DFT results

In$_{\mathrm{Sn}}$ (site 4 of 5) in Sn$_5$S$_4$Se$_6$ in No. 156 (1/15 substitution) was studied in HSE06+D3(BJ), where its computed maximum bandgap in the neighbourhood of the Fermi energy equals 1.118 eV and its computed occupied-unoccupied gap equals 0.000 eV. As measured, undoped SnS0.8Se1.2 (alloy, P-3m1) has an optical gap of 1.53 eV (300 K, piezoreflectance). Neutral V$_{\mathrm{S}}$ (site 2 of 2) in Pt$_5$S$_4$Se$_6$ in No. 164 (calculated in a cell of 45 atoms) was studied in HSE06+D3(BJ), where its computed maximum bandgap in the neighbourhood of the Fermi energy equals 0.322 eV and its computed occupied-unoccupied gap equals 0.141 eV. Within DFT-HSE06, Ge$_{\mathrm{Al}}$ in SrBi$_2$Al$_2$O$_7$ in No. 155 (1/8 substitution) is found to have a computed maximum bandgap in the neighbourhood of the Fermi energy of 3.671 eV, a total spin magnetic moment of the cell of 1 μ_B and a max. atomic spin moment m$_s$ of 0.096 μ_B. Neutral S$_{\mathrm{i}}$ in Mg$_2$Cd$_3$SSe$_4$ in No. 8 (calculated in a cell of 30 atoms) was studied in DFT-PBEsol, where its computed maximum bandgap in the neighbourhood of the Fermi energy equals 1.148 eV and its computed occupied-unoccupied gap equals 1.148 eV. Neutral V$_{\mathrm{N}}$ (site 3 of 8) in InAl$_7$N$_8$ in No. 6 (calculated in a cell of 32 atoms) was studied in DFT-HSE06 (remark: doubtful: the moment doesn't fit the electron count, so bands are partly filled on this k-mesh), where its computed maximum bandgap in the neighbourhood of the Fermi energy equals 2.556 eV, its computed occupied-unoccupied gap equals 0.000 eV, its total spin magnetic moment of the cell equals 0.750 μ_B and its max. atomic spin moment m$_s$ equals 0.044 μ_B. Ta substituting for Mo in Rb2MoOBr5 in I4mm (1 in 4) was studied in DFT-HSE06, where its computed maximum bandgap in the neighbourhood of the Fermi energy equals 2.437 eV, its computed occupied-unoccupied gap equals 2.437 eV, its total spin magnetic moment of the cell equals 3 μ_B and its max. atomic spin moment m$_s$ equals 0.481 μ_B. Pt$_{\mathrm{S}}$ (site 1 of 2) in sulfur (S) in No. 145 (1/27 substitution) was studied in DD-r2SCANH, where its computed maximum bandgap in the neighbourhood of the Fermi energy equals 2.816 eV and its computed occupied-unoccupied gap equals 2.816 eV. When undoped S (Fddd) is measured, the band gap is 2.5 eV. Ir substituting for Nb (site 1 of 2) in BiNbO4 in P-1 (1 in 4) was studied in B3LYP, where its computed maximum bandgap in the neighbourhood of the Fermi energy equals 1.916 eV, its computed occupied-unoccupied gap equals 1.916 eV, its total spin magnetic moment of the cell equals 2 μ_B and its max. atomic spin moment m$_s$ equals 0.836 μ_B. Experimentally, BiNbO4 (P-1) has an optical gap of 3.36 eV (at an unstated temperature, by diffuse reflectance, on a polycrystal). Within DD-RSH-CAM, neutral Li$_{\mathrm{i}}$ in Cs$_3$CoCl$_5$ in No. 140 (calculated in a cell of 36 atoms) (remark: doubtful) is found to have a computed maximum bandgap in the neighbourhood of the Fermi energy of 3.807 eV. Within DFT-HSE06, Ga$_{\mathrm{Sn}}$ in CdSnPSb in No. 1 (1/10 substitution) (remark: doubtful: the k-mesh, or the interpolation on it, may be too coarse) is found to have a computed maximum bandgap in the neighbourhood of the Fermi energy of 0.616 eV. InSbSTe2 in P1 was studied in r2SCAN+D4, where its computed maximum bandgap in the neighbourhood of the Fermi energy equals 0.402 eV and its computed occupied-unoccupied gap equals 0.402 eV. Within DFT-PBEsol, S substituting for O (site 3 of 4) in Y3BiO7 in Cmcm (1 in 28) (remark: doubtful) is found to have a computed maximum bandgap in the neighbourhood of the Fermi energy of 1.490 eV.